First-principles data

We ran r2SCAN on the Bi_Ge defect in phenacite-type Ge₃N₄ (1 out of 12) and found that its lattice parameter a is 8.148 Å, its c-axis length is 3.139 Å, its mean dopant–neighbour distance over the 4 closest atoms is 2.143 Å and its ΔV/V (per-atom volumes) is 4.069 %.

When SZn (#36) ((101̄0) biaxial strain, ε∥ = -1%) is calculated with PBE, the lattice parameter a is 3.808 Å, the unit cell dimension b is 6.716 Å and the c-axis length is 6.244 Å.

We ran PBE on the Al_Cd defect (site 1 of 5) in Cd₅SSe₅Zn (#6) (20% Al doping) and found that its lattice parameter a is 7.388 Å, its unit cell dimension b is 4.279 Å, its c-axis length is 10.50 Å, its mean dopant–neighbour distance over the 4 closest atoms is 2.497 Å and its ΔV/V (per-atom volumes) is -1.324 %.

We ran PBE on the Mg_Ga defect in Ga-I (1 out of 32) and found that its lattice parameter a is 4.477 Å, its unit cell dimension b is 7.909 Å, its c-axis length is 4.675 Å, its mean dopant–neighbour distance over the 7 closest atoms is 2.813 Å and its ΔV/V (per-atom volumes) is 0.639 %.

When Al₃CoNi₂ (#164) is calculated with PBEsol, the lattice parameter a is 4.032 Å and the c-axis length is 4.940 Å.

We ran PBE on the Cu_Ni defect in CoNi₂Si₆ (#164) (12.5% Cu doping) and found that its lattice parameter a is 3.837 Å, its c-axis length is 9.357 Å, its mean dopant–neighbour distance over the 8 closest atoms is 2.403 Å and its ΔV/V (per-atom volumes) is 1.084 %.

When CdKSb (#129) is calculated with r2SCAN, the lattice parameter a is 4.828 Å and the c-axis length is 8.282 Å. Experimentally, it has a = 4.778, c = 8.277 Å (tetragonal, powder XRD).

We ran PBEsol on C substituting for N (site 2 of 4) in α-Si3N4 (P31c) (1 in 16) and found that its lattice parameter a is 7.865 Å, its c-axis length is 5.570 Å, its mean dopant–neighbour distance over the 3 closest atoms is 1.815 Å and its ΔV/V (per-atom volumes) is 1.147 %.